Formula; Symmetry; Case; experimental value; Theory; Remark; Result
half-Heusler ScNiSb; -; -1.2% strain applied along the [001] axis; -; PBEsol; -; V/N 18.2 Å^3/atom
PdPtGe; I-4m2; -; -; PBEsol; -; bulk modulus 182 GPa
MoAu3; Fm-3m; -; -; PBE; not the ground state; magnetic moment 0.30 μ_B/atom
Hf2CN; P4/mmm; -; -; PET-OMAD-S (machine-learned potential); -; "G_VRH 170.8 GPa; VRH Young's modulus 416.2 GPa; C11 464.9 GPa; C12 178.5 GPa; C13 93.17 GPa; C33 557.1 GPa"
zinc-blende CdS; F-43m; +3.6% strain applied along the [111] axis; unstrained CdS (sphalerite, F-43m): band gap = 2.42 eV (298 K); GW (G₀W₀@PBE); -; theoretical E_gap 1.79 eV
strontium calcium fluoride Sr3CaF8; Pm-3m; -; -; LDA; -; alloy formation enthalpy from the Fm-3m parent compounds CaF2 and SrF2 11.19 meV per atom
vacancy-ordered double perovskite Cs2PbCl6; Fm-3m; -; -; HSE06@PBE; -; theoretical Eg^dir 2.576 eV
palladium zirconium silicide Pd2ZrSi2; I4/mmm; -; -; LDA; -; DOS near EF (about ±0.2 eV) 0.540 states/eV per atom
beta-NiZn; Pm-3m; -; -; SevenNet-0 (machine-learned potential); -; ΔHf -0.24 eV/atom
damiaoite (PtIn2); -; -; -; r2SCAN; -; room-temperature resistivity 5.7 μΩ·cm
wurtzite ZnO; P63mc; -; volume = 11.90 Å³/atom (298 K, diffraction); PBEsol; -; V/N 11.8 Å^3/atom
GeSi3; P3m1; -0.5% strain applied along the [0001] axis; -; GFN1-xTB (tight binding); -; theoretical Eg^dir 0.715 eV
layered LiRhO2; -; -; -; PBE; -; minimum optical phonon frequency ω_min at the Γ point (imaginary modes negative) 131.0 cm^-1
AlB2-type TiB2; P6/mmm; at 4.5 GPa; TiB2 (P6/mmm) at ambient pressure: volume = 8.55 Å³/atom (diffraction); PBE; -; V/N 8.4 Å^3/atom
Heusler LiPd2Ge; -; -; -; WC; -; "DOS near EF (about ±0.2 eV) 0.446 states/eV per atom; ⟨vF⟩ 7.136 10⁵ m/s"
ilmenite-type MgSiO3; -; -; volume = 8.75 Å³/atom (diffraction); PBE; -; V/N 9.1 Å^3/atom
NaCl-type HfC; -; [001], [110] shear strain component = +3%; -; r2SCAN; -; "DOS near EF (about ±0.2 eV) 0.125 states/eV per atom; intraband plasma frequency ωp (isotropic average) 3.685 eV; ρ × λ (directional average) 27.73 10⁻¹⁶ Ω m²; elastic strain energy 6.560 meV per atom; shearing stress (τ) 5.592 GPa"
HfMoCO; P3m1; keeping the HfMoCN lattice; -; PBEsol; -; "DOS near EF (about ±0.2 eV) 0.401 states/eV per atom; ⟨vF⟩ 2.491 10⁵ m/s; intraband plasma frequency ωp (isotropic average) 2.566 eV; basal-plane Drude plasma energy ħω_p 3.065 eV; Drude plasma frequency for light polarized along c 0.981 eV; ρ × λ (directional average) 20.47 10⁻¹⁶ Ω m²"
zinc-blende ZnSe; F-43m; -2% uniaxial strain along [001]; unstrained ZnSe (zincblende, F-43m): electron mass = 0.17 m_e (300 K, density-of-states); PBE; -; average electron effective mass 0.09 m0
yttrium scandium gallium nitride YScGaN3; P3m1; -; -; mBJ; -; average electron effective mass 0.46 m0
ceria (CeO2); Fm-3m; +2% biaxial strain in the (001) plane, other dimensions held; -; PBEsol; -; minimum optical phonon frequency ω_min at the Γ point (imaginary modes negative) 246.2 cm^-1
RbO3Br; R3m; -; -; PBEsol; -; V/N 17.8 Å^3/atom
antifluorite K2S; -; -; -; HSE06@PBE; -; theoretical E_gap 3.40 eV
BGaP2; R3m; -; -; HSE06@PBE; -; theoretical Eg^dir 2.099 eV